Computed values

We ran HSE12s on dicobalt boride (I4/mcm, tetragonal) (at 7.5 GPa) (remark: doubtful: it relaxed to a cell whose proportions differ from the given one's by over 8%) and found that its calculated band gap is 0.00 eV. As measured, Co2B (I4/mcm) at ambient pressure has a band gap of 0 eV (a metal, no gap).
We ran HSE on Cd₂S₃Te₂Zn₃ (R3m, rhombohedral) and found that its calculated band gap is 1.27 eV.
When Ge₄LaNi₂Y (Amm2, orthorhombic) (-0.75% biaxial strain in the (001) plane) is calculated with N12, the calculated band gap is 0.00 eV.
We ran HISS on Ni₉TiYZr (R3m, rhombohedral) (+1% biaxial strain in the (0001) plane) and found that its calculated band gap is 0.00 eV.
We ran PBE0 on AgLi₂S₃SeTa (P1, triclinic) and found that its calculated band gap is 1.31 eV.
We ran HSE on NbO₁₄Sb₃Sr₄ (Cm, monoclinic) (-1% biaxial strain in the (001) plane) and found that its calculated band gap is 2.47 eV.
We ran LDA on HfNb₂P (Cmcm, orthorhombic) (at 5 GPa) and found that its calculated band gap is 0.00 eV.
We ran SCAN on Ge5Si4C (Imm2) (+1% biaxial strain in the (001) plane) and found that its calculated band gap is 0.00 eV.
We ran r²SCAN on ordered Ga₀.₄Al₀.₆N (Imm2, orthorhombic) (+2.25% shear strain between [001] and [100]) and found that its calculated band gap is 3.57 eV. In experiments on Ga0.4Al0.6N (alloy, P63mc), the band gap is 5.0 eV (film, 10 K, band-edge photoluminescence peak).
We ran r2SCAN+SOC on AgAu₂Bi₂FrK₂ (C2/m, monoclinic) and found that its calculated band gap is 0.85 eV.
When β-Li3TaO4 (C2/c) is calculated with HSE12, the calculated band gap is 6.71 eV. Experimentally, it has a smallest direct gap of 4.85 eV (diffuse reflectance).
We ran mTASK on C₃In₂N₆ (C2/m, monoclinic) and found that its calculated band gap is 2.30 eV.
We ran GGA-PBEsol on CoPd₂PtSi₅ (P3m1, trigonal) (+1.5% uniaxial strain along [0001]) and found that its calculated band gap is 0.00 eV.
When C₈H₁₈N₄O₆ (P2₁/c, monoclinic) (at 0.5 GPa) is calculated with HSE06+D3(BJ), the calculated band gap is 5.21 eV.
We ran GLLB-SC on ordered Ge₀.₂₅Sn₀.₇₅O₂ (P2/m, monoclinic) and found that its calculated band gap is 2.90 eV.
We ran HSE on CdN₂W (P6₃/mmc, hexagonal) (on the lattice of ZnWN2) and found that its calculated band gap is 1.07 eV.